Simulation summary

At the MEAM (force field) level, L10 VPt (+4.5% biaxial strain parallel to (100), zero out-of-plane strain) shows an energy relative to the unstrained cell of 99.02 meV/atom and a mean in-plane stress, positive in tension of 21.57 GPa.

At the r²SCAN+D3(BJ) level, ordered SnS₁.₅Se₀.₅ (P1̄, no. 2) (+0.8% isotropic strain within the (100) plane) shows a volume of 24.4 Å³ per atom.

At the PET-MAD-S 1.6 (machine-learned potential) level, SiSe₂ (I4̄2d, no. 122) shows a volume of 26.2 Å³ per atom. Measurements on SiSe2 (Ibam) find a volume of 28.25 Å³/atom (diffraction).

At the GGA-PBEsol level, WRh (Pmma) shows a Poisson's ratio (Hill average) of 0.282, a longitudinal speed of sound in a polycrystal of 5.707 km/s, a transverse speed of sound in a polycrystal of 3.143 km/s and an elastic Debye temperature of 428.3 K.

According to DFT-LDA, Ti₃GaAl₂ (Cmmm, no. 65) has a density of states within about 0.2 eV of the Fermi level of 0.835 states/eV per atom.

According to HSE, LaGe (Pnma, no. 62) (with the lattice vectors of ZrGe) has a density of states within about 0.2 eV of the Fermi level of 0.571 states/eV per atom.

According to HSE, Ba₃InO₄F (I4/mcm, no. 140) has a lowest optical phonon at the zone centre (negative if imaginary) of -56.12 cm⁻¹.

At the HSE level, rock-salt ZnO (Fm-3m) (+0.5% uniaxial strain along [001]) shows a calculated band gap of 2.68 eV. In the lab, unstrained ZnO (hexagonal) shows a band gap of 3.3 eV (4 K, direct).

At the GFN1-xTB (tight binding) level, Ti₆N (P3̄1m, no. 162) (+1.5% isotropic strain within the (0001) plane) shows a volume of 15.8 Å³ per atom.

According to DD-r²SCANH, CaMnBr4Cl2 (C2) has a calculated band gap of 1.48 eV.

According to rVV10, Re4S3Se5 (P3m1) (on the lattice of W4S3Se5) has a lowest optical phonon at the zone centre (negative if imaginary) of 13.06 cm⁻¹.

According to MACE-MPA-0 (machine-learned potential), RbNaH₂I₄ (I222, no. 23) has a bulk modulus of 8 GPa.

According to PBEsol+DMFT, Ti₄C₅ (I4/m, no. 87) has a largest lasting moment of a d shell in the paramagnet of 0.052 μB, a largest instantaneous moment of a d shell of 1.474 μB and a mass enhancement of the quasiparticles of 1.021.

At the r²SCAN level, RbAgF₅ (C2/m, no. 12) shows a lowest optical phonon at the zone centre (negative if imaginary) of 79.25 cm⁻¹.

At the DFT-LDA level, SrCuGe₃ (I4mm, no. 107) shows a volume of 18.9 Å³ per atom.

According to GGA-PBEsol, TaVIr6Al4 (I4/mmm) (+2.4% uniaxial strain along [001], other dimensions held) has a mean distance to the nearest neighbour of 2.626 Å, a shortest distance from Al to its first shell of neighbours of 2.600 Å and a longest distance from Al to its first shell of neighbours of 2.607 Å.

At the DFT-LDA level, alpha-Zn₂V₂O₇ shows a calculated smallest direct gap of 2.615 eV.

At the r²SCAN-L level, Hf₃C₂N (P3̄m1, no. 164) shows a volume of 12.2 Å³ per atom.

At the MS0 level, ZrCu₂Ga (P6₃/mmc, no. 194) shows a density of states within about 0.2 eV of the Fermi level of 0.415 states/eV per atom.

According to MN15, Ga₂Al₂As₃Sb (Cmm2, no. 35) (ε_[010] = +2%, uniaxial) has a calculated smallest direct gap of 2.239 eV, an energy relative to the unstrained cell of 2.850 meV/atom and a uniaxial stress, positive in tension of 1.987 GPa.

According to HSE, LaNiAl (P6̄2m, no. 189) (remark: doubtful: it includes the strain energy of another functional's geometry) has an energy of formation of -0.54 eV per atom.

According to HSE, TlAsF₆ (R3̄, no. 148) (-3% isotropic strain within the (112̄0) plane) has a calculated smallest direct gap of 6.148 eV.

According to DFT-LDA, rhombohedral perovskite BiAlO₃ (applied [11̄00]–[112̄0] shear of +4.5%) has an energy relative to the unstrained cell of 6.803 meV/atom and a shear stress of 4.474 GPa.

According to HSE, In₄SbBi₃ (P4̄3m, no. 215) has a calculated band gap of 0.00 eV.

At the HSE level, InAlPAs (Pmm2, no. 25) shows an energy of formation of -0.50 eV per atom.

According to GGA-PBEsol, hexagonal Gd₂O₃ (-1.2% isotropic strain within the (101̄0) plane) has a volume of 13.7 Å³ per atom. In the lab, unstrained Gd2O3 (Ia-3) shows a volume of 15.70 Å³/atom (diffraction).

At the vdW-DF2 level, Au₅InF₈ (I4̄m2, no. 119) shows an energy of formation of -1.29 eV per atom.

According to DFT-LDA, ordered Sn₀.₅Ge₀.₅ (C2/m, no. 12) (external pressure of 8 GPa) (remark: without LO-TO splitting) has a top optical phonon of 309 cm⁻¹.

At the MACE-MPA-0 (machine-learned potential) level, CaZn₄O₅ (C2/m, no. 12) shows a shear modulus (Hill average) of 54.39 GPa, a Young's modulus (Hill average) of 144.8 GPa, a Poisson's ratio (Hill average) of 0.331, a longitudinal speed of sound in a polycrystal of 6.103 km/s, a transverse speed of sound in a polycrystal of 3.069 km/s and an elastic Debye temperature of 461.1 K.

According to r²SCAN, NiCuAl2 (Cm) has an energy of formation of -0.41 eV per atom.

According to r²SCAN, Cs₂AuBr (R3m, no. 160) has a calculated smallest direct gap of 3.476 eV.

At the r²SCAN level, A15 Nb₃Ir shows a density of states within about 0.2 eV of the Fermi level of 0.565 states/eV per atom.